We ran LDA on CaIrAl4Si2 [P4/mmm, tetragonal] and found that its average volume per atom is 17.4 Å3/atom.
When Sr2SnI6 [C2/m, monoclinic] is calculated with LDA, the softest optical mode frequency at q = 0 (negative if unstable) is 12.60 1/cm.
We ran AM05 on B20 PtAl (under uniaxial strain of +3.6% in the [111] direction) and found that its average volume per atom is 14.5 Å3/atom.
When TaMoAs2 [Imm2] is calculated with PET-OMAD-S (machine-learned potential) (remark: without LO-TO splitting), the maximum zone-center phonon frequency (no LO-TO splitting) is 274 1/cm.
When BeO [P42/mnm] (+2.4% biaxial strain in the (001) plane) is calculated with r2SCAN+rVV10, the average volume per atom is 7.4 Å3/atom. As measured, unstrained BeO (P42/mnm) has a volume of 6.97 Å³/atom (diffraction).
When Gd3ScO [Pm-3m, cubic] (at 4.5 gigapascals) is calculated with HISS (remark: not the ground state), the calculated bandgap energy is 0.00 eV.
We ran LDA on HfTaV2Ge2 [P4mm, tetragonal] and found that its average volume per atom is 15.1 Å3/atom.
We ran PBEsol on LaOBr [P4/nmm] and found that its softest optical mode frequency at q = 0 (negative if unstable) is 92.44 1/cm, its mean high-frequency relative permittivity is 4.903, its long-wavelength refractive index n_∞ averaged over polarisation directions is 2.214 and its Δn (n_e − n_o) is -0.053. Measurements on LaOBr (tetragonal, P4/nmm) find a refractive index of 2 (Tb- or Tm-doped phosphor).
When Mo2GaC MAX phase [P63/mmc] (+1% biaxial strain in the (0001) plane) is calculated with LDA, the calculated bandgap energy is 0.00 eV. Experimentally, unstrained Mo2GaC (MAX phase, P63/mmc) has a band gap of 0 eV (a metal, no gap).
When paraelectric BaAl2O4 (under uniaxial strain of -1.5% in the [0001] direction) is calculated with HSE06+BSE, the refractive index n at 589 nm with electron-hole interaction is 1.793. Measurements on unstrained BaAl2O4 (P63) find a refractive index of 1.683 (at 589 nm).
We ran PBEsol on ordered Rb0.5K0.5CaP [P4mm, tetragonal] and found that its static dielectric constant is 14.4.
When In3As2Sb [Cmc21] is calculated with PET-OMAD-S (machine-learned potential), the Hill shear modulus is 21.19 GPa, the E_Hill is 55.45 GPa, the isotropic Poisson ratio (VRH) is 0.308, the Vickers hardness H_V from an empirical formula is 3.200 GPa, the polycrystalline longitudinal sound velocity is 3.685 km s⁻¹ and the shear sound speed (polycrystalline) is 1.940 km s⁻¹.
We ran PBEsol on CsCu2BiCl6 [R-3, rhombohedral] (at 1.5 gigapascals) and found that its mean high-frequency relative permittivity is 3.776, its long-wavelength refractive index n_∞ averaged over polarisation directions is 1.943 and its Δn (n_e − n_o) is -0.342.
We ran r2SCAN+D3(BJ) on LiAlSe2O8 [C2/m, monoclinic] and found that its mean high-frequency relative permittivity is 2.901 and its long-wavelength refractive index n_∞ averaged over polarisation directions is 1.703.
We ran PBEsol on Be4Se3O [P-43m, cubic] (under uniaxial strain of +1% in the [110] direction) and found that its static dielectric constant is 9.9.
We ran vdW-DF2 on Sr2MnSeO6 [I4/m, tetragonal] (remark: not the ground state) and found that its largest local spin magnetic moment μ_spin is 2.711 μB.
When Ag2SrSnCl6 [R3, rhombohedral] is calculated with PBE0 (remark: without LO-TO splitting), the maximum zone-center phonon frequency (no LO-TO splitting) is 219 1/cm.
We ran HISS+SOC on Ca2AuMg [P4/mmm] (remark: without LO-TO splitting) and found that its maximum zone-center phonon frequency (no LO-TO splitting) is 254 1/cm.
When CaAlF6 [Fm-3m, cubic] is calculated with RPA@r2SCAN, the formation energy per atom is -3.30 eV per atom.
We ran HSE06 on Zr3IrCuNiAl3 [P-6, hexagonal] and found that its average volume per atom is 16.5 Å3/atom.
We ran PBEsol on Ba4OSe3 [R-3m] and found that its hole effective mass (harmonic mean over directions) is 0.522 mₑ, its Hill shear modulus is 16.17 GPa, its E_Hill is 43.28 GPa, its elastic stiffness c11 is 58.10 GPa and its elastic stiffness c12 is 42.87 GPa.
When LuCoBN [P4/nmm, tetragonal] (with the lattice vectors of YCoBN) is calculated with r2SCAN, the calculated bandgap energy is 0.00 eV.
We ran r2SCAN on Mg2Ti2Pd [I4/mmm, tetragonal] and found that its average volume per atom is 18.1 Å3/atom.
We ran optB88-vdW on TaW4 [I4/m, tetragonal] and found that its average volume per atom is 16.4 Å3/atom.